Computed values

1. CsAuI$_{4}$O$_{12}$ [No. 5]: DFT-HSE06 a-axis length 14.05 Å, lattice parameter b 5.953 Å, c lattice constant 8.425 Å, β (conventional cell) 107.8 ° [measured: a = 13.775, b = 5.589, c = 8.482 Å (single crystal, 293 K, single-crystal X-ray diffraction, on the paper's own axes)]
2. Ag$_{9}$Ga$_{2}$Sn [No. 123]: WC (remark: doubtful) DOS near E$_{F}$ (about ±0.4 eV) 0.348 states/eV per atom
3. PdAu$_{2}$Sn$_{6}$(100) surface [No. 12], 5.0 Å film: HSE12s DOS near E$_{F}$ (about ±0.2 eV) 0.418 states/eV per atom
4. SrMg$_{5}$P$_{4}$(11-20) surface [No. 164], 8.4 Å film: DFT-HSE06 computed minimum direct band gap 2.002 eV
5. TaNb$_{5}$B$_{8}$ [No. 5]: DFT-r2SCAN DOS near E$_{F}$ (about ±0.4 eV) 0.281 states/eV per atom, excess enthalpy over a mechanical mixture of Immm Ta$_{3}$B$_{4}$ and Immm Nb$_{3}$B$_{4}$ -3.872 meV per atom
6. MgSnPAs [No. 9]: DFT-PBEsol bulk modulus B$_{0}$ 56 GPa
7. CaZnIn$_{4}$, (110) film, about 13 Å thick (on the ordered crystal's own axes), with Sr for the outermost Ca: DFT-PBEsol (remark: doubtful) DOS near E$_{F}$ (about ±0.2 eV) 0.397 states/eV per atom
8. GaBNP [No. 26]: DFT (LDA) computed largest energy gap near the Fermi level 0.340 eV, computed electronic gap between occupied and empty levels 0.340 eV
9. Ti6CoSb2 [P-62m], neutral Sb vacancy, 27-atom cell: WC DOS near E$_{F}$ (about ±0.4 eV) 1.217 states/eV per atom
10. NbIr [P4/mmm], Mo substituting for Ir, 1 in 16: HISS DOS near E$_{F}$ (about ±0.4 eV) 0.554 states/eV per atom
11. stibnite Sb$_{2}$S$_{3}$, As substituting for Sb (3-fold site), 1 in 16: rVV10 energy of substitution 0.46 eV
12. HgZn4S3Te2 [Cm], (010) surface, 4.1 Å film: HISS electron affinity (EA) 3.00 eV
13. Rh$_{2}$Pd$_{3}$, (0001) film, about 11 Å thick ({111} on the underlying cubic axes): DFT-r2SCAN DOS near E$_{F}$ (about ±0.2 eV) 2.276 states/eV per atom
14. TaNbAl2 [P4/mmm], neutral Nb-on-Ta antisite, 32-atom cell, from the pure elements: TM formation enthalpy -0.18 eV
15. CsCaHF$_{2}$ [No. 123], Bi substituting for Ca, 1 in 6: DFT-HSE06 energy of substitution 6.42 eV
16. MnFe3Te4 [P-43m]: N12 (remark: not the ground state) magnetic moment 0.72 μB per atom
17. NbRhAs2 [Pnma], (100) surface, 8.5 Å film: DFT-r2SCAN work function 4.68 eV
18. NaO [Cmce], neutral F interstitial, 32-atom cell, O-rich: DFT-PBEsol formation enthalpy -2.62 eV
19. Ti$_{4}$C$_{2}$SSe(11-20) surface [No. 187], 6.4 Å film: DFT-HSE06 DOS near E$_{F}$ (about ±0.2 eV) 0.280 states/eV per atom
20. Tl$_{6}$SI$_{4}$ [No. 128], Cd substituting for Tl (site 1 of 2), 1 in 24: SOGGA net μ$_{spin}$ per cell 0.999 μB, largest local spin magnetic moment μ$_{spin}$ 0.234 μB
21. CoAl$_{3}$ [No. 194]: PET-OMat-S (machine-learned potential) (remark: without LO-TO splitting) highest optical phonon frequency at Γ 385 1/cm
22. Cd$_{2}$As$_{2}$O$_{7}$ [No. 2]: DFT-PBEsol computed band gap 1.64 eV
23. InGa$_{4}$Bi [No. 216]: rev-vdW-DF2 DOS near E$_{F}$ (about ±0.4 eV) 0.485 states/eV per atom
24. LaRu$_{2}$Sb$_{2}$(101) surface [No. 139], 8.2 Å film: DFT-PBEsol work function 4.54 eV
25. CrVO4-type InPO$_{4}$ [No. 63], Pb substituting for In, 1 in 8: DFT-r2SCAN a-axis length 5.356 Å, lattice parameter b 8.079 Å, c lattice constant 6.882 Å, average nearest-neighbor distance at the 6-coordinate dopant site 2.337 Å, relative change in mean atomic volume 2.064 %
26. AuPd$_{4}$Sn [No. 6]: DFT-HSE06 computed band gap 0.00 eV
27. Ca$_{4}$RhAg$_{3}$ [No. 166], Fe substituting for Rh, 1 in 4: DFT-PBEsol (remark: doubtful) energy of substitution 2.37 eV
28. YbCoIn$_{5}$ [No. 123], Pb substituting for In (12-fold site), 1 in 20: DFT-r2SCAN a-axis length 4.542 Å, c lattice constant 7.495 Å, average nearest-neighbor distance at the 12-coordinate dopant site 3.253 Å, relative change in mean atomic volume 0.849 %
29. Y$_{5}$Co$_{2}$Cu [No. 69]: MS-B86bl DOS near E$_{F}$ (about ±0.4 eV) 1.029 states/eV per atom
30. Co$_{2}$NiPt$_{3}$Si$_{6}$ [No. 6]: DFT-HSE06 (remark: doubtful: it includes the strain energy of another functional's geometry) formation energy -0.52 eV per atom
31. Ti$_{2}$NbMn$_{3}$ [No. 123], neutral Ti vacancy, 24-atom cell: DFT-r2SCAN (remark: doubtful) average outward breathing displacement of the defect's nearest neighbours -0.013 Å, largest displacement magnitude among host-lattice atoms 0.049 Å
32. Ca$_{2}$ZrO$_{4}$(010) surface [No. 55], 14.7 Å film: DFT-r2SCAN E$_{vac}$ − E$_{VBM}$ 5.09 eV